We ran Tersoff (force field) on 8H-SiC (pressurized to 2.5 GPa) and found that its average volume per atom is 9.7 Å3/atom. In experiments on SiC (8-layer polytype, P63mc) at ambient pressure, the volume is 10.34 Å³/atom (diffraction).
When V6Pd2CuAu (space group Amm2) (uniaxial [001] strain of -3%) is calculated with vdW-DF3-opt2, the average volume per atom is 13.7 Å3/atom.